DFT results

1. HfTe3O8 (space group Ia-3): MPB, on r2SCAN with the gap of HSE06 shortest wavelength at which a waveguide's dispersion is anomalous 656 nm
2. Sr4SnN4 (space group P-1): DD-r2SCANH with spin-orbit coupling calculated band gap 2.05 eV
3. TiV2O6 (space group P42/mnm): r2SCAN+U shear modulus 125 GPa, Young's modulus 322 GPa
4. loellingite iron diarsenide: DD-r2SCANH with spin-orbit coupling calculated band gap 0.80 eV [measured: band gap = 0.2 eV (marcasite/loellingite type, 300 to 550 K, thermal gap, from slope Eg/2kT, resistivity vs temperature)]
5. Ga4GeSb2Se (space group I-4): r²SCAN density 5.33 g/cm³, energy above competing phases 18 meV/atom, cohesive energy 3.13 eV/atom
6. Hg2CdTe3 (space group Cc): HSE06+D3 volume 33.5 Å³ per atom
7. RbCuHfSe3 (space group Cmcm): HSE06 volume 25.6 Å³ per atom
8. ScZr4N4(310) surface (space group I4/m): r²SCAN surface energy 1.59 J/m²
9. ZrZn(110) surface (space group Pm-3m): r2SCAN+rVV10 surface energy 2.08 J/m²
10. Pb2Tm6MnS14 (space group P3): HSE06 (remark: 4f levels left out) calculated least direct gap 1.24 eV
11. Sr2YTaO6 (strontium yttrium tantalate) (space group P21/c): r2SCAN, of the electrons alone, at long wavelengths refractive index 2.009, birefringence 0.010
12. Li2SeO4 (lithium selenate) (space group R-3): r²SCAN energy of formation -1.57 eV per atom [measured: formation enthalpy = -1127.7 kJ/mol, or -1.6697 eV/atom (single crystal, 298.15 K, solution calorimetry)]
13. Li4Co3Ti3Nb2O16 (space group Cm): r2SCAN+U density 4.42 g/cm³, energy above competing phases 28 meV/atom
14. Zr3Tc2Pd (space group P4/mmm): r²SCAN resistivity at 300 K of a square wire 8 nm wide in r2SCAN, with any correction for spin-orbit coupling 21.6 μΩ cm, Drude lifetime of the electrons at 300 K in r2SCAN, with any correction for spin-orbit coupling 25.2 fs, phonon-limited resistivity at 77 K by Ziman's formula in r2SCAN, with any correction for spin-orbit coupling 1.46 μΩ cm, plasma energy in r2SCAN, with any correction for spin-orbit coupling 4.35 eV, rise of the phonon-limited resistivity with temperature at 300 K 0.366 % per K, ratio of the highest to the lowest resistivity by direction in r2SCAN, with any correction for spin-orbit coupling 1.38
15. Mg4Te3S (space group Pmm2): HSE06 net moment 0.00 μB per atom
16. Sc2PdAl(110) surface (space group P4/mmm): r²SCAN work function 3.85 eV
17. Ca6TiO8 (space group Fm-3m): r2SCAN, of the electrons alone, at long wavelengths birefringence 0.000, refractive index 1.892
18. BaCaF4 (space group Cmc21): BSE on r2SCAN linear dichroism of the F K edge 2.34 Mb, depth of the F K edge's first peak under the conduction band by the Bethe-Salpeter equation 1.3 eV
19. HfTiN (space group Cmmm): r²SCAN root-mean-square Fermi velocity 4.23 10⁵ m/s, plasma frequency along a 2.93 eV, plasma frequency along b 2.86 eV, plasma frequency along c 5.05 eV
20. MgGeAs2 (magnesium germanium arsenide) (space group I-42d): HSE06 with spin-orbit coupling where it matters, over all directions mean electron mass 0.12 electron masses
21. Sc3MgIr2 (space group P4/mmm): r²SCAN bulk modulus 84 GPa
22. TiFe14Si(110) surface (space group Cmmm): r²SCAN surface energy 2.49 J/m²
23. VSe2 (space group P-6m2), gap: own, wavelength: 365, period: 100, width: 30, height: 150: Meep, on r2SCAN+rVV10 wire-grid extinction ratio at 365 nm 41.3 dB, wire-grid transmittance at 365 nm 61 %
24. Zr4N (space group Cmce): r2SCAN+rVV10 energy of formation -0.86 eV per atom
25. Fe5Ir4 (space group I4/mmm): r²SCAN density 14.58 g/cm³, energy above competing phases 40 meV/atom, cohesive energy 5.91 eV/atom, states at Fermi level 0.38 per eV per atom
26. CaPb3Se4 (space group Pm-3m): r2SCAN+rVV10 density 7.18 g/cm³, energy above competing phases 11 meV/atom, cohesive energy 3.87 eV/atom
27. inverse spinel NiFe2O4 (space group Imma): Boltzmann equation in the hybrid HSE06 (remark: without scattering by spins) ratio of the best direction's lattice thermal conductivity to the worst's at 300 K by the Boltzmann equation in HSE06 1.06, lattice thermal conductivity in its worst direction at 300 K by the Boltzmann equation in HSE06 26.49 W/(m K), mean lattice thermal conductivity at 300 K by the Boltzmann equation in HSE06 27.45 W/(m K), mean lattice thermal conductivity in HSE06 at 300 K in grains of 20 nm 5.88 W/(m K) [measured: NiFe2O4 (inverse spinel, Fd-3m): thermal conductivity = 3.8 W/(m K) (298 K, approximate value)]
28. Ni2Co(PO4)2 (space group P21): r2SCAN+U, for one domain at 0 K size of the longitudinal piezoelectric coefficient d along c 0.0 pC/N
29. LiCuAl2Se4 (space group I-4): r²SCAN density 4.12 g/cm³, energy above competing phases 6 meV/atom, cohesive energy 3.86 eV/atom
30. scheelite-type calcium molybdate, start: r²SCAN: G0W0 from r2SCAN least direct gap by G0W0 from r2SCAN 5.71 eV, excess of the least direct gap over the band gap by G0W0 from r2SCAN 0.00 eV [measured: band gap = 3.79 eV (tetragonal scheelite, powder, UV-vis diffuse reflectance)]
31. SrCaLaBiO6 (space group P21): r2SCANh electronic permittivity 3.93, lowest optical vibration at Γ 75 cm⁻¹, highest vibration at Γ, with the longitudinal shift 648 cm⁻¹
32. BaAu2In (space group Pnma): r²SCAN energy of formation -0.68 eV per atom